First-principles data

Calculations on TlPt2S3 (space group P-3m1) with HSE06 hybrid DFT yield a computed minimum direct energy gap of 1.77 eV, a density ρ of 8.33 g/cm3 and a decomposition energy (negative if stable) of -38 meV/atom.

Calculations on tetragonal copper(II) chromite (space group I4_1/amd) with r2SCAN+U (remark: without LO-TO splitting) yield a highest-frequency Γ mode without LO–TO splitting of 646 cm⁻¹.

Calculations on Ta5V (space group Cmmm) with GGA-PBEsol yield a net magnetization of 0.00 μ_B/atom.

Calculations on Rb2S (space group Pnma) with r2SCAN+rVV10 yield a net magnetization of 0.00 μ_B/atom.

With r2SCAN meta-GGA, we obtain for bismuth ruthenate pyrochlore a modulus of elasticity in shear of 87 GPa and a Young's modulus of 226 GPa.

Calculations on NaPO3 (space group P21/c) with r2SCAN meta-GGA yield a largest eigenvalue of κ_lat (r2SCAN, phonon BTE, T = 300 K) of 1.38 W/m·K.

With r2SCAN+rVV10, we obtain for LiSnP (space group P6_3mc) a B0 of 32 GPa.

With r2SCAN meta-GGA, we obtain for the (001) surface of RuIr2Te6 (space group C2/m) a workfunction of 4.66 eV.

With r2SCAN meta-GGA, we obtain for Tl2GeS3 (space group P-1) (temperature: 600, carriers: holes, doping: 19) an AMSET hole mobility along the second-best axis at 600 K of 2 cm²/Vs, a POP share of the total hole scattering rate at 600 K (pure crystal) of 96 %, a polar optical phonon scattering rate of holes in the pure crystal at 600 K of 602.7 per ps, an AMSET-calculated mobility at 600 K for a hole concentration of 10¹⁹ cm⁻³ of 2 cm²/Vs, an AMSET-predicted p-type electrical conductivity at a carrier density of 10¹⁹ cm⁻³ and T = 600 K of 4 S/cm and a (S²σ)_max for hole doping along the highest-PF axis (AMSET, T = 600 K) of 9.3 μW/(cm K²).

Calculations on Mg3MoO6 (space group R-3) with an independent-particle absorption spectrum (r2SCAN, shifted to HSE06's gap) yield a computed absorption onset offset E_onset − Eg of 0.12 eV.

With r2SCAN meta-GGA, we obtain for ScZr2N3 (space group I4/mmm) an electron-phonon resistivity at 300 K along the direction of highest conductivity of 13.01 μΩ cm.

With r2SCAN+rVV10, we obtain for Ge3MoO6 (space group C2/c) a density ρ of 4.47 g/cm3, a decomposition energy (negative if stable) of 224 meV/atom and an E_coh of 5.09 eV/atom.

Calculations on titanium(IV) carbonate (space group P2_1/c) with HSE06 hybrid DFT yield a computed VBM–CBM gap of 3.47 eV.

Calculations on MgCdTeSe (space group R3m) with derived from AMSET without the carriers' screening of phonons (r2SCAN's bands fitted to HSE06's, with spin-orbit coupling), and from the phonons' Boltzmann equation (r2SCAN+rVV10) yield a ZT_max (p-type, T = 600 K, κph scaled from 300 K) of 0.121.

When Cu2ZnSiS4 (Pmn21) is measured, the volume is 18.26 Å³/atom (296 K, diffraction). Calculations on wurtzite-stannite copper zinc silicon sulfide with HSE06 hybrid DFT yield a V/N of 18.3 Å³ per atom.

As measured, Cs2GeF6 (Fm-3m) has a density of 4.1 g/cm³ (I1_1). Calculations on cesium hexafluorogermanate (space group Fm-3m) with r2SCAN meta-GGA yield a density ρ of 4.15 g/cm3, a decomposition energy (negative if stable) of -65 meV/atom and an E_coh of 4.19 eV/atom.